Calculated properties

cubic Ba2GaNbO6 in Fm-3m, +3% biaxial strain in the (111) plane; r²SCAN+D3(BJ)-ATM; computed Eg 3.51 eV
tetragonal Ga2AsSb in P-4m2, +1.5% biaxial strain in the (001) plane; DFT-HSE06; computed Eg 0.69 eV [measured: unstrained GaAs0.5Sb0.5 (alloy, F-43m): band gap 0.81 eV]
orthorhombic IrCu3 in Pmm2; WC; computed Eg 0.00 eV
monoclinic Cd2Sn2AsP2Sb in C2; DFT-HSE06; computed Eg 0.58 eV
orthorhombic Co6Zn3Si2Ge in Cmmm; rMS-RPBEl; computed Eg 0.00 eV
orthorhombic SrY2O4 in Cmcm; HSEsol+SOC; computed Eg 4.60 eV [measured: SrY2O4 (Pnma): band gap 6.1 eV (vacuum-ultraviolet reflectance)]
orthorhombic Al2NP in Pmn21, -1.5% biaxial strain in the (001) plane; rMS-RPBEl; computed Eg 0.52 eV
orthorhombic Pb3CdSSe3 in Imm2, +1% biaxial strain in the (001) plane; GLLB-SC; computed Eg 1.65 eV
monoclinic SrCN2 in C2/m; DD-RSH-CAM; computed Eg 5.83 eV
Y2Sc6C in Fm-3m, on the lattice of Y2Sc6O; DFT-r2SCAN; computed Eg 0.00 eV
ZnSe in P3m1, on the lattice of ZnS; DFT-PBEsol; computed Eg 1.88 eV [measured: unstrained ZnSe (F-43m): band gap 2.7 eV (bulk)]
trigonal Hf2SiS6 in P-31m; HSE06+D3(BJ); computed Eg 1.10 eV